## cubic Laves phase YCo2 in Fd-3m
r2SCAN results
lattice parameter along the a axis: 7.177 Å
expt.: a = 7.197 Å (powder XRD)

## Sc₄IrPt₂Zn in R3̄m, rhombohedral, Sc-site Mg (8-fold site), sublattice concentration 1/16
r2SCAN results
lattice parameter along the a axis: 4.606 Å
lattice parameter c: 22.77 Å
average bond length at the dopant site (8 nearest neighbors): 2.832 Å
lattice volume change on a per-atom basis: -0.683 %